rhombohedral AlBi2TiO6 (space group R-3) by r²SCAN → formation energy -2.2 eV/atom
monoclinic W3Ge2Si4 (space group C2/m) by GGA-PBEsol → formation energy -0.3 eV/atom
orthorhombic MoRe2O9 (space group Cmmm) by GGA-PBE → formation energy -1.7 eV/atom
monoclinic ordered Sb2Se0.5Te2.5 (space group C2/m) by PBE+D3 (remark: doubtful: it includes the strain energy of another functional's geometry) → formation energy -0.2 eV/atom
monoclinic NbTaAsP (space group Pc) by r²SCAN → formation energy -0.9 eV/atom
ZrN (space group P63/mmc) by PET-OMAD-S (machine-learned potential) → formation energy -1.6 eV/atom [lab value: ZrN (Fm-3m): formation enthalpy = -87 kcal/mol (298 K)]
Sn2S3Se (space group Pm) by r²SCAN (remark: doubtful: it includes the strain energy of another functional's geometry) → formation energy -0.5 eV/atom
ZnCd7S4Se3Te (space group Pm) by PET-OMAD-S (machine-learned potential) → formation energy -0.6 eV/atom
monoclinic ZrHfO2STe (space group P21) by GGA-PBE (remark: doubtful: it includes the strain energy of another functional's geometry) → formation energy -2.2 eV/atom
SrCaTi2O6 (space group Fm-3m) by GGA-PBEsol → formation energy -3.2 eV/atom
orthorhombic In2AlSc3Y2N8 (space group Pmm2) by GGA-PBEsol (remark: doubtful: it includes the strain energy of another functional's geometry) → formation energy -1.3 eV/atom
GeHf2SnSi2N8 (space group Pm) by GGA-PBEsol (remark: doubtful) → formation energy -0.8 eV/atom
Heusler FeCo2Si by MACE-MPA-0 (machine-learned potential) → formation energy -0.4 eV/atom [lab value: formation enthalpy = -154 kJ/mol (powder, 298 K, high-temperature direct synthesis calorimetry)]
monoclinic Zn2GeSiN4 (space group Pc) by SCAN (remark: doubtful: it includes the strain energy of another functional's geometry) → formation energy -0.6 eV/atom
BaCa3F4Cl4 (space group I4mm) by r²SCAN → formation energy -3.5 eV/atom
Al3In (space group Pm-3m) by GGA-PBE → formation energy 0.2 eV/atom
orthorhombic Ir3Li (space group Imm2) by LDA (remark: doubtful: it includes the strain energy of another functional's geometry) → formation energy -0.2 eV/atom
orthorhombic ordered Si0.5Ge0.5 (space group Pmma) by GGA-PBE → formation energy 0.0 eV/atom
K3Zn2HgSb3 (space group R32) by PET-OMat-S (machine-learned potential) → formation energy -0.4 eV/atom
SnMoSeS3 (space group Pm) by revPBE (remark: doubtful: it includes the strain energy of another functional's geometry) → formation energy -0.3 eV/atom
tetragonal MoOS (space group P4/nmm) by GGA-PBE (remark: doubtful: it includes the strain energy of another functional's geometry) → formation energy -0.8 eV/atom
rhombohedral GaIn2AlO6 (space group R3) by SevenNet-l3i5 (machine-learned potential) → formation energy -1.9 eV/atom
orthorhombic CoFeB2 (space group Pmc21) by MACE-MPA-0 (machine-learned potential) → formation energy -0.4 eV/atom
TiSn2S6 (space group C2/m), sheet, 1 layer by PBE+D3(BJ) → formation energy -0.7 eV/atom